DFT results

According to HSE06, LuInC3N6 (R3) has a crystallographic density Dx of 4.178 g/cc, an average nearest-neighbor distance of 1.409 angstrom, a lattice parameter a of 6.209 angstrom, a c-axis lattice parameter of 14.64 angstrom and a mean distance between the indium site and the 6 closest atoms of 2.263 angstrom.
At the r²SCAN+D3(BJ) level, Pd₃TeSe₅ (R3, #146) shows a crystallographic density Dx of 7.571 g/cc, an average nearest-neighbor distance of 2.544 angstrom, a lattice parameter a of 6.575 angstrom, a c-axis lattice parameter of 14.79 angstrom and a mean distance between the palladium site and the 6 closest atoms of 2.555 angstrom.
At the SCAN level, Mo₂IrO₆ (P3̄m1, #164) (at 5 gigapascals) (remark: not the ground state) shows a DOS near EF (about ±0.2 eV) of 0.175 states/eV per atom, a spin polarization near the Fermi level of -18.60 % and a largest single-site spin moment (m_max) of 1.765 Bohr magnetons.
At the WC level, metallic rhodium (under uniaxial strain of -1.2% in the [111] direction) shows a DOS near EF (about ±0.2 eV) of 1.311 states/eV per atom and a ⟨vF⟩ of 6.097 10⁵ m/s.
According to SevenNet-0 (machine-learned potential), Sc₂OS₂ (P4/nmm, #129) (+3.6% biaxial (001) strain at constant perpendicular cell length) has an E_strained − E_unstrained of 30.77 meV/atom and a mean biaxial stress (tension positive) of 7.202 GPa.
At the PET-OMat-S (machine-learned potential) level, Ru₃Ga (Fm3̄m, #225) (remark: without LO-TO splitting) shows a top zone-centre optical mode of 199 1/cm.
At the PET-OMat-S (machine-learned potential) level, RuPd₈ (I4/mmm, #139) shows an atomic volume of 15.1 A^3/atom.
According to rev-vdW-DF2, B₂Cl₃I₃ (P6̄, #174) (remark: doubtful) has a harmonic mean of the directional hole effective masses of 1.833 m₀.
According to RPA@r²SCAN, TeS (P1) (remark: doubtful: it includes the strain energy of another functional's geometry) has a formation enthalpy of -0.01 eV/atom.
According to PET-OMat-S (machine-learned potential), Y₂Mn₃CoPb₄ (P4̄m2, #115) (remark: not the ground state) has a formation enthalpy of 0.13 eV/atom.
At the r2SCAN level, Ni3C (P6322) shows a single-crystal elastic constant C33 of 320.2 GPa, a single-crystal elastic constant C44 of 102.1 GPa, a Poisson's ratio νH in the Hill approximation of 0.344, a polycrystalline P-wave velocity of 6.457 km s⁻¹, a polycrystalline shear wave velocity of 3.152 km s⁻¹ and a θD from the mean sound velocity of 496.9 K.
At the r2SCAN level, inverse Heusler Mn₂CoGe (F4̄3m, #216) (under uniaxial strain of +3.6% in the [110] direction) shows a calculated bandgap of 0.00 eV.
According to HSE06, GeBiTe₃ (P2₁/m, #11) (remark: doubtful: it includes the strain energy of another functional's geometry) has a formation enthalpy of -0.09 eV/atom.
At the r2SCAN level, SrEuAu4Sn4 (P4mm) shows a magnetization M of 0.70 μB/atom.
At the HSE06 level, Ca₂MgSbBi (Cmc2₁, #36) shows a calculated direct gap Eg,dir of 0.940 eV.
At the r²SCAN+D3(BJ) level, C₇H₇NO₃S (P1̄, #2) shows an atomic volume of 9.7 A^3/atom. In the lab, C7H7NO3S (P-1) shows a volume of 10.10 Å³/atom (120 K, diffraction).